LaIrAl [P4/nmm, tetragonal] by GGA-PBE -> formation energy from the elements -0.78 eV/atom
Ta2BSe2 [P-3m1, trigonal] by r2SCAN+rVV10 -> total magnetic moment per atom 0.00 Bohr magnetons per atom
CsCuO2 [Cmcm, orthorhombic] by r2SCAN meta-GGA -> mean atomic volume 21.9 Å³/atom [experimental value: volume = 21.59 Å³/atom (diffraction)]
LiV3O4 [P21] by r2SCAN+U -> crystal density 4.92 g/cc